Task: estimate the PBE+D3(BJ) result for In3GaSe3S [P3m1, No. 156].
Answer: calculated energy gap 0.40 eV

Task: estimate the DFT-PBEsol result for C15 CaIr2 [Fd-3m].
Answer: calculated energy gap 0.00 eV
When it is measured, the band gap is 0 eV (a metal, no gap).

Q: What does HSEsol give for Mg4ZrN4 [P-43m]?
A: The calculated energy gap is 3.65 eV.

Task: estimate the DFT-PBE result for a sheet of Ta4SeP.
Answer: calculated energy gap 0.00 eV

Task: estimate the DFT-PBEsol result for HfZrTi2O8 [C222, No. 21].
Answer: calculated energy gap 2.25 eV

Task: estimate the PBE+D3(BJ) result for WMoS2Se2 [P3m1] (+1.2% biaxial strain in the (0001) plane).
Answer: calculated energy gap 0.61 eV
Measurements on WMoS2Se2 (alloy, P63/mmc) find an optical gap of 1.74 eV (nanostructure, UV-Vis absorbance).

Q: What does MS2 give for MoSSe [P-6m2, No. 187] (at p = 2 GPa)?
A: The calculated energy gap is 0.70 eV.
Experimentally, MoSSe (Janus 1H monolayer, P3m1) has an optical gap of 1.75 eV (monolayer, 77 K, photoluminescence).

Q: What does PBEsol0 give for Sc2GaN3 [P-3m1, No. 164] (ε_biax = +2.4% in the (0001) plane)?
A: The calculated energy gap is 2.50 eV.